First-principles data

crystal & space group & system & functional & remark & result & measured \\
\hline
trigonal VTaNb2N4 & P3m1 & ordered, space group P3m1, 9% unlike pairs & r²SCAN & - & DOS near EF (about ±0.4 eV) 0.139 states/eV per atom & - \\
beta-germanium(IV) nitride & - & - & PET-MAD-S 1.6 (machine-learned potential) & - & atomic volume 12 Å^3/atom & - \\
cubic antimony & Pm-3m & - & LDA & - & Fermi-surface average of vF 16.21 10⁵ m/s; GH 27.97 GPa; VRH Young's modulus 73.33 GPa; second-order elastic constant C11 160.0 GPa; second-order elastic constant C12 16.89 GPa; second-order elastic constant C44 13.10 GPa & Sb (R-3m): Young's modulus 77.9 GPa (as-cast); Sb (trigonal, R-3m): shear modulus 20 GPa \\
tetragonal yttrium oxytelluride & I4/mmm & - & revPBE & - & theoretical band gap 1.1 eV & - \\
monoclinic In3GaP4 & Cm & - & PBEsol & - & formation energy per atom -0.2 eV per atom & - \\
rutile stannic oxide & - & (001) plane strained biaxially by +1.6%, remaining dimensions unchanged & MACE-MPA-0 (machine-learned potential) & - & lowest zone-centre optic mode frequency (negative when imaginary) 130.3 cm^-1 & - \\
tetragonal YLuO3 & I4/mcm & - & HSE06@PBE & - & theoretical min. direct gap 4.657 eV & - \\
monoclinic In2SbBi & P21/m & - & PBE & - & atomic volume 31 Å^3/atom & - \\
cubic perovskite CaMoO3 & - & - & r²SCAN & - & atomic volume 12 Å^3/atom & CaMoO3 (Pnma): volume 11.84 Å³/atom (diffraction) \\
monoclinic Co2Ni2VSi3 & Pm & - & PBE & - & atomic volume 12 Å^3/atom & - \\
akimotoite (magnesium metasilicate) & R-3 & [0001] axis strained uniaxially by -2% & PBEsol & without LO-TO splitting & maximum zone-center phonon frequency (no LO-TO splitting) 788 cm^-1 & unstrained MgSiO3 (R-3): highest zone-centre phonon 802 cm⁻¹ (powder, 293 K, Raman spectroscopy) \\
GaAl5P6 & Cm & -2.4% uniaxial strain along [010], other dimensions held & HSE06@PBE & - & theoretical min. direct gap 2.332 eV & - \\
rhombohedral FePtNi2 & R-3m & uniaxial ε_[0001] = +1%, ε⊥ = 0 & PBEsol & - & DOS near EF (about ±0.2 eV) 1.047 states/eV per atom; Fermi-surface average of vF 3.276 10⁵ m/s; DOS spin polarization near EF -63.56 %; largest on-site spin moment 2.677 Bohr magnetons; energy relative to the unstrained structure 1.318 meV atom⁻¹; uniaxial stress (+ tensile, − compressive) 3.740 GPa & - \\
monoclinic Pb2SSe & P21/m & uniaxial ε_[001] = +2.4%, ε⊥ = 0 & PBE & - & average nearest-neighbor distance 3.046 Å; min. Pb–1NN distance 3.008 Å; maximum distance from Pb to its first-shell neighbors 3.156 Å & - \\
TiSi3O8 & R3m & - & rigid-ion Morse (force field) & - & atomic volume 18 Å^3/atom & - \\
trigonal Si3As4 & P31c & under biaxial strain of -1.2% in the (0001) plane & PET-MAD-S 1.6+D3(BJ) (machine-learned potential) & without LO-TO splitting & maximum zone-center phonon frequency (no LO-TO splitting) 442 cm^-1 & - \\